Simulation summary

Calculations on CO2 (P42/mnm, #136) (pressure: 2 GPa) with rev-vdW-DF2 yield a mean atomic volume of 12.3 Å^3/atom. When CO2 (Pa-3) at ambient pressure is measured, the volume is 14.82 Å³/atom (150 K, diffraction).
With HSE06+D3(BJ), we obtain for C18H8N4S2 (C2/m, #12) (pressure: 1 GPa) a mean atomic volume of 10.0 Å^3/atom.
Calculations on Zr4As3O (Cmmm, #65) with PBEsol yield a mean atomic volume of 17.9 Å^3/atom.
Calculations on BaCu2Ga5 (Immm, #71) with SevenNet-0 (machine-learned potential) yield a mean atomic volume of 19.2 Å^3/atom.
Calculations on AgCu8 (I4/mmm, #139) with PBEsol yield a mean atomic volume of 12.0 Å^3/atom.
With r2SCAN, we obtain for Si7Ge2Sn5 (R3m, #160) (pressure: 4 GPa) a mean atomic volume of 24.2 Å^3/atom.
Calculations on IrAg2CuAl4 (P3m1, #156) (+0.5% (0001) biaxial strain) with r2SCAN yield a mean atomic volume of 15.8 Å^3/atom.
Calculations on ScAl2Ga2N5 (Imm2) (Imm2 order with 40% unlike pairs) with HSE06 yield a mean atomic volume of 11.5 Å^3/atom.
With PET-MAD-S 1.6 (machine-learned potential), we obtain for HP-clinoenstatite MgSiO3 a mean atomic volume of 10.1 Å^3/atom. Experiment gives MgSiO3 (Pbca) a volume of 10.39 Å³/atom (diffraction).
With r2SCAN, we obtain for Pb5SnSe6 (P-3m1, #164) (+3% (11-20) biaxial strain) a mean atomic volume of 30.3 Å^3/atom.
With PBEsol, we obtain for Pt2NiAgCo8 (P2/m, #10) (uniaxially strained by +1% along [010]) a mean atomic volume of 11.9 Å^3/atom.
With PET-OMAD-S+D3(BJ) (machine-learned potential), we obtain for Sr2SnI6 (R-3m, #166) (pressure: 2 GPa) a mean atomic volume of 35.9 Å^3/atom.
With r2SCAN, we obtain for Ba3CaPb2O8 (P-3m1, #164) a mean atomic volume of 18.5 Å^3/atom.
Calculations on Hg2Cd3Te5 (R3m) with Stillinger-Weber (force field) yield a mean atomic volume of 33.9 Å^3/atom.
Calculations on MnWP2 (P63/mmc, #194) with PET-OMat-S (machine-learned potential) yield a mean atomic volume of 13.6 Å^3/atom.
Calculations on CaMgAu4 (F-43m) with PBEsol yield a mean atomic volume of 19.7 Å^3/atom.